Calculated properties

At the r²SCAN0 level, VAu₂ (Cmcm, orthorhombic) (remark: in its own antiferromagnetic order) shows a magnetization M of 0.00 μB per atom. As measured, EuF2 (Fm-3m) has a volume of 16.23 Å³/atom (diffraction). According to LAK, fluorite europium(II) fluoride has a volume per atom of 16.6 Å³/atom. According to r²SCAN0, CTGS (CTGS) has a B_0 of 118 GPa. According to optB88-vdW, C14 GdRu₂ has a μ_spin(Gd) of 6.97 μB and a μ_spin(Ru) of 0.14 μB. In experiments on Nb2CAs (P63/mmc), the Debye temperature is 520 K (211 MAX phase, calorimetric). At the LDA level, Nb₂CAs MAX phase shows a longitudinal sound speed of 7.07 km/s, a transverse speed of sound of 4.03 km/s and a characteristic Debye temperature Θ of 551 K. At the revPBE+D3 level, PrScO3 (Pnma) shows an ε_∞ of 4.91. In experiments on TiF3 (R-3c), the formation enthalpy is -1435.5 kJ/mol (298.15 K). At the OFR2 level, rhombohedral titanium trifluoride shows a formation energy per atom of -3.35 eV/atom. At the LAK level, Ni2MnGa (Fm-3m) shows a volume per atom of 12.8 Å³/atom. Experiment gives As (amorphous) a band gap of 1.18 eV (300 K). According to revTPSS, gray arsenic has a calculated band-gap energy of 0.00 eV. At the r2SCAN level, beta-cesium sulfate shows an E_coh of 4.26 eV/atom. Experiment gives Cs3Bi2Br9 (P-3m1) an optical gap of 2.84 eV (at the exciton peak, at room temperature, by spectroscopic ellipsometry, on a single crystal). According to HSE06, cesium bismuth bromide perovskite (structure relaxed with r2SCAN+rVV10) has a calculated minimum vertical gap between the valence and conduction bands of 3.15 eV. When Sr2InNbO6 (P21/c) is measured, a = 5.735, b = 5.742 Å (neutron powder diffraction, on the paper's own axes). At the revPBE level, monoclinic double perovskite Sr₂InNbO₆ shows a lattice parameter a of 5.811 Å, a lattice parameter b of 5.869 Å, a c-axis lattice parameter of 10.093 Å and an interaxial angle β of 125.26 deg. Experiment gives TiC (Fm-3m) a shear modulus of 193.1 GPa, a Young's modulus of 473 GPa (nanoindentation), a Poisson's ratio of 0.19 (bulk value), a C11 of 500 GPa (NaCl structure) and a C12 of 113 GPa. At the r²SCAN+D3 level, rocksalt titanium carbide (Fm3̄m, cubic) shows an isotropic modulus of rigidity of 199 GPa, an isotropic Young's modulus of 480 GPa, a Poisson's ratio (polycrystalline average) of 0.204, an elastic constant C11 of 554 GPa, an elastic constant C12 of 129 GPa and an elastic constant C13 of 129 GPa. At the optB86b-vdW level, K₃Ta₂AsS₁₁ (Cc, monoclinic) shows a formation energy per atom of -0.91 eV/atom. As measured, AuSn (P63/mmc) has a = 4.32 Å (NiAs type). At the AM05 level, NiAs-type AuSn shows a lattice parameter a of 4.331 Å and a c-axis lattice parameter of 5.549 Å. Experimentally, Li2CdGeS4 (Pmn21) has a band gap of 3.15 eV. At the HSE06 level, Li2CdGeS4 (Pmn21) shows a calculated band-gap energy of 3.49 eV.